PBEsol run on GeSi₂ (P-3m1), (0001) biaxial strain, ε = +1.2% (remark: without LO-TO splitting) finished: maximum zone-center phonon frequency (no LO-TO splitting) = 485 1/cm
PBE+D3(BJ) run on AlCl3 (C2/m), +0.75% biaxial strain in the (001) plane finished: static dielectric constant ε_0 = 6
PBE+D3(BJ) run on WMoP₂Br₂ (P-6m2), at a pressure of 2 GPa finished: density of states within about 0.2 eV of the Fermi energy = 0.869 states/eV per atom
LDA run on W₂MoSi₆ (C222), -3.6% biaxial strain parallel to (010), zero out-of-plane strain finished: min. optical phonon freq. at Γ (imag. as negative) = 169.3 1/cm
PBEsol run on ZrTiSi₂ (Pmc2₁), (001) biaxial strain, ε = +1.2% finished: density of states within about 0.2 eV of the Fermi energy = 0.297 states/eV per atom, E_strained − E_unstrained = 3.879 meV atom⁻¹, ⟨σ_∥⟩ (tension positive) = 3.280 GPa
WC run on Fe7Co6Ni (P2/m), +1% biaxial strain in the (001) plane finished: net spin moment = 2.2 μB per atom
HSE06 run on triclinic CuWO₄ finished: calculated bandgap = 2.8 eV; vs observed: band gap = 2.3 eV
PBE run on rutile SnO2 (P42/mnm), +3% biaxial strain in the (001) plane, other dimensions held finished: min. optical phonon freq. at Γ (imag. as negative) = 115.7 1/cm
rev-vdW-DF2 run on TiMoTe₄ (P-6m2) finished: ΔE_f = -0.4 eV per atom
HSE06@PBE run on orthorhombic tridymite (SiO2) (C2221), +2% uniaxial strain along [010] finished: calculated min. direct gap = 7.315 eV; vs observed: unstrained SiO2 (P42/mnm): optical gap = 8.75 eV (single crystal, 290 K, optical absorption threshold)
rigid-ion Morse (force field) run on Ti2ZrSnO8 (I-4), +1.2% uniaxial strain along [001] finished: average volume per atom = 11 Å^3/atom
LAK run on Re₃B (Cmcm), at a pressure of 20 GPa finished: density of states within about 0.2 eV of the Fermi energy = 0.494 states/eV per atom